[RPBE] chalcopyrite LiInTe2 (space group I-42d), (110) surface (remark: relaxed again to a volume 9% larger than its try's): adsorption energy of C by RPBE = 5.30 eV
[HSEsol] Cd₁₆Zn₈TeSe₁₆S₇ (space group No. 6): volume = 25.1 Å³/atom
[r2SCAN meta-GGA] In2GeTe (space group I-42d), (211) surface: surface energy = 0.50 J/m2
[r2SCAN meta-GGA] MnAl₂Si (space group No. 194): bulk modulus = 132 GPa
[DFT (PBEsol)] β-TaON (space group No. 14): density = 11.05 g/cm³, energy above competing phases = -74 meV/atom
[r2SCAN+rVV10] ordered CdTe₀.₂₅Se₀.₇₅ (space group No. 121): volume = 29.9 Å³/atom
[HSE06 hybrid DFT] SrCu2GeS4 (space group P3121): volume = 21.0 Å³/atom; vs observed: SrCu2GeS4 (P32): volume = 20.81 Å³/atom (diffraction)
[r2SCAN meta-GGA] Sc₃MgCo₂ (space group No. 123): net magnetic moment = 0.18 μB/atom
[r2SCAN, harmonic] Hf5MoSi4 (space group P4/m): lowest optical phonon at Γ (negative if imaginary) by r2SCAN = 97 cm⁻¹, highest phonon at Γ without the LO shift by r2SCAN = 445 cm⁻¹, lowest phonon among the waves that double the cell (negative if imaginary) by r2SCAN = 64 cm⁻¹, most imaginary phonon (negative, or 0 if there is none) by r2SCAN = 0 cm⁻¹, top of the phonon spectrum by r2SCAN = 445 cm⁻¹, mean phonon frequency by r2SCAN = 221 cm⁻¹
[r2SCAN meta-GGA] CaAuAl (space group No. 62), neutral Al-site vacancy (V_Al): change of the net moment by a vacancy = 0.00 μB
[r2SCAN meta-GGA] L10 MnPd (space group No. 123): calculated band gap = 0.00 eV
[RPBE] MgPdIn₃ (space group No. 12), (001) surface plane (remark: relaxed again to a volume 9% larger than its try's): adsorption energy of N by RPBE = 1.11 eV
[r2SCAN meta-GGA] Er2OsAl4Si2 (space group I4/mmm), (001) surface: surface energy = 0.98 J/m2
[r2SCAN meta-GGA] Nd₂Mn₄Ir₁₃ (space group No. 160): bulk modulus = 226 GPa
[r2SCAN+U+rVV10] TiV₂O₄ (space group No. 227): calculated band gap = 1.30 eV
[r2SCAN meta-GGA] Mg3Nb2O8 (space group C2/m): net magnetic moment = 0.00 μB/atom